At the DFT-r2SCAN level, NbW$_{2}$CN$_{2}$ (space group P$\bar{6}$m2) shows a calculated electronic band gap of 0.0 eV.
At the DFT-PBEsol level, In$_{3}$Au$_{2}$AlSb$_{6}$ (space group C222) shows a calculated electronic band gap of 0.0 eV.
According to GW (G0W0 from PBE), cubic perovskite LaAlO$_{3}$ (-2% [110] uniaxial strain) has a calculated electronic band gap of 4.6 eV. Experimentally, unstrained LaAlO3 (amorphous) has a band gap of 5.6 eV.
At the GW (G0W0 from PBE) level, wurtzite GaAs shows a calculated electronic band gap of 1.2 eV. Experimentally, GaAs (zincblende, F-43m) has a band gap of 1.42 eV (297 K, earlier measurement quoted from literature).
According to DFT-r2SCAN, CoNi$_{4}$Si$_{10}$ (space group I4/mmm) has a calculated electronic band gap of 0.0 eV.
At the PBE0 level, In$_{2}$AlAsSb$_{2}$ (space group P3m1) (under 2 GPa) shows a calculated electronic band gap of 0.8 eV.
At the HSE06@PBE level, Ge$_{3}$N$_{4}$ (space group I$\bar{4}$3d) (-1.2% [110] uniaxial strain) shows a calculated electronic band gap of 3.3 eV.
At the SCAN level, In$_{3}$GaSbAs$_{3}$ (space group Pm) (biaxially strained by -2.25% in the (001) plane, cell otherwise fixed) shows a calculated electronic band gap of 0.0 eV.
At the GW (G0W0 from PBE) level, ZnO shows a calculated electronic band gap of 1.8 eV. Experiment gives it a band gap of 3.4 eV (0 K).
At the PBE0 level, BaPbTiSnO$_{6}$ (space group P4$_{2}$/mmc) shows a calculated electronic band gap of 4.8 eV.
At the HSE06@PBE level, ferroelectric LiTaO$_{3}$ (biaxial ε$_{∥}$ = +2.4%, (11$\bar{2}$0) plane) shows a calculated electronic band gap of 5.5 eV. In experiments on unstrained LiTaO3 (R3c), the band gap is 4.7 eV.
At the DFT-PBEsol level, Ge$_{3}$Si (space group C2/m) (biaxial ε$_{∥}$ = -3%, (001) plane) shows a calculated electronic band gap of 0.0 eV.
According to DFT-r2SCAN, Al$_{4}$B$_{4}$P$_{5}$As$_{3}$ (space group P3m1) (remark: doubtful: so small a gap may close between the k-points) has a calculated electronic band gap of 0.1 eV.
According to DFT-PBEsol, MgCu$_{2}$Te$_{2}$ (space group P$\bar{4}$m2) has a calculated electronic band gap of 0.0 eV.
According to DFT-r2SCAN, InGaPSb (space group R3m) has a calculated electronic band gap of 0.3 eV.
At the HSE06@PBE level, InGa$_{3}$Al$_{2}$P$_{6}$ (space group R3) (+1% [1$\bar{1}$00] uniaxial strain) shows a calculated electronic band gap of 2.1 eV.
According to HSE06@PBE, Ga$_{6}$AlAs$_{6}$Sb (space group Cm) (biaxially strained by +1.6% in the (001) plane, cell otherwise fixed) has a calculated electronic band gap of 0.8 eV.
At the GW (G0W0 from PBE) level, stishovite (SiO$_{2}$) shows a calculated electronic band gap of 7.9 eV. When it is measured, the optical gap is 8.75 eV (single crystal, 290 K, optical absorption threshold).
At the PBEsol+U level, Pb$_{2}$SnTiO$_{6}$ (space group Imm2) shows a calculated electronic band gap of 2.4 eV.
At the HSE06@PBE level, Na$_{2}$TaNbO$_{6}$ (space group Pmm2) shows a calculated electronic band gap of 3.9 eV.
According to DFT-PBE, Ta$_{2}$S$_{5}$ (space group Pbam) has a calculated electronic band gap of 0.5 eV.
According to revPBE+D3(BJ), Ag1 Cl6 In1 K2 (space group No. 225) has a calculated electronic band gap of 0.9 eV.
At the GW (G0W0 from PBE) level, SnSiO$_{4}$ (space group I$\bar{4}$) shows a calculated electronic band gap of 6.0 eV.
At the optB88-vdW+U level, Hg$_{3}$Zn$_{3}$S$_{5}$Se (space group P3m1) (biaxial ε$_{∥}$ = +2%, (0001) plane) shows a calculated electronic band gap of 0.0 eV.
According to DFT (LDA), SrMg$_{2}$ Laves phase (using the BaMg$_{2}$ cell parameters) has a calculated electronic band gap of 0.0 eV.
At the HSEsol level, VS (space group Cmcm) (remark: doubtful: a missing or small moment may come from starting with too little spin, or none) shows a calculated electronic band gap of 0.0 eV.
According to PBE0@PBE, orthorhombic YAlO$_{3}$ has a calculated electronic band gap of 8.4 eV.
At the DFT-PBE level, InBr (space group Cmcm) (under 4.5 GPa) shows a calculated electronic band gap of 0.3 eV. As measured, InBr (Cmcm) has a band gap of 2.13 eV (an indirect exciton gap, at 2 K, by wavelength-modulated absorption, on a single crystal).
At the DFT-PBEsol level, Ag2MnF4 (space group Fmmm) shows a calculated electronic band gap of 0.0 eV.
According to HSE06@PBE, hexagonal InGaO$_{3}$ has a calculated electronic band gap of 3.1 eV. Experimentally, InGaO3 (β-Ga2O3 type, C2/m) has a band gap of 3.3 eV (approximate).
At the WC level, PtCu$_{2}$ (space group I4/mmm) shows a calculated electronic band gap of 0.0 eV.
At the DFT-PBEsol level, BiVTe$_{4}$ (space group P2/m) (biaxial ε$_{∥}$ = -3.6%, (001) plane) shows a calculated electronic band gap of 0.0 eV.